Computed values

Calculations on ordered SiSe₀.₅S₁.₅ (space group C2, No. 5) with DFT-PBEsol yield a mean atomic volume of 22.6 A^3/atom. With DFT-PBEsol, we obtain for ordered Ga₀.₇₅Al₀.₂₅N (space group Pm, No. 6) a mean atomic volume of 11.5 A^3/atom. Calculations on FeAsS (space group P21/c) with DFT-PBEsol yield a mean atomic volume of 13.9 A^3/atom. Measurements on FeAsS (P21/c) find a volume of 14.62 Å³/atom (diffraction). With DFT-PBEsol, we obtain for Ba4F4I3Cl (space group I4mm) a mean atomic volume of 27.3 A^3/atom. Calculations on Si₅C₃Sn₂ (space group Cm, No. 8) with DFT-PBEsol yield a mean atomic volume of 15.7 A^3/atom. With MACE-MPA-0 (machine-learned potential), we obtain for Mg4SnSi3N8 (space group P3m1) a mean atomic volume of 12.0 A^3/atom. Calculations on ZnTiO₃ (space group Pna2₁, No. 33) with rigid-ion Morse (force field) (remark: doubtful) yield a mean atomic volume of 10.0 A^3/atom. Calculations on ordered Cd₀.₂₅Mg₀.₅Hg₀.₂₅S₀.₂₅Te₀.₇₅ (space group Pmm2, No. 25) with MACE-MPA-0 (machine-learned potential) yield a mean atomic volume of 33.1 A^3/atom. Calculations on Ni5Cu (space group Cm) with EAM (force field) yield a mean atomic volume of 11.2 A^3/atom. With DFT-PBEsol, we obtain for CoNiAs₂ (space group Pmma, No. 51) a mean atomic volume of 13.6 A^3/atom. Calculations on La2AlRu3 (space group R-3m) with DFT-PBE yield a mean atomic volume of 19.3 A^3/atom. Calculations on Si2CGe (space group P3m1) with DFT-PBE yield a mean atomic volume of 15.4 A^3/atom.